DFT results

With r2SCAN, we obtain for a (122)-oriented 6-MnP4 surface (spin polarisation off) an E_surf of 1.18 J/m2.

With r2SCAN, we obtain for a (20-1)-oriented YAlSe3 surface (Pm) (remark: may be polar) an E_surf of 0.33 J/m2.

With r2SCAN, we obtain for Nb3Mo (Fm-3m) a bulk elastic modulus of 197 GPa. Measurements on Nb0.75Mo0.25 (alloy, Im-3m) find a bulk modulus of 188.8 GPa (298 K, ultrasonic pulse superposition).

Calculations on a (001)-oriented ThSnGe surface (Cmcm) with r²SCAN+rVV10 yield a WF of 3.87 eV.

With r2SCAN, we obtain for Sr7Ag3 (P63mc) a heat of formation of -0.17 eV atom⁻¹.

With r2SCAN, we obtain for Sr3Ge2B6O16 (P-1) a mean atomic volume of 10.9 Å3/atom. Experimentally, it has a volume of 10.87 Å³/atom (293 K, diffraction).

With r2SCAN, we obtain for Mo3Co3N (Fd-3m) a rigidity modulus of 107 GPa and a modulus of elasticity of 281 GPa.

Calculations on GdBN2 (R-3c) with HSE06 yield a theoretical bandgap of 3.41 eV.

With PBEsol, we obtain for ThAu2In (Fm-3m) a D_calc of 13.91 g/cc, an energy relative to the most stable decomposition products of -64 meV per atom and an electronic DOS g(E_F) of 0.51 per eV per atom.

With r2SCAN, we obtain for BiPtTe (P213) a theoretical bandgap of 0.00 eV. Experimentally, BiPtTe (pyrite type) has a band gap of 0 eV (a metal, no gap).

Calculations on a (001)-oriented Sc3CoC4 surface (Immm) with r²SCAN+rVV10 yield a WF of 2.18 eV.

With r²SCAN+rVV10, we obtain for La4IrGa3 (Pmm2) a heat of formation of -0.69 eV atom⁻¹.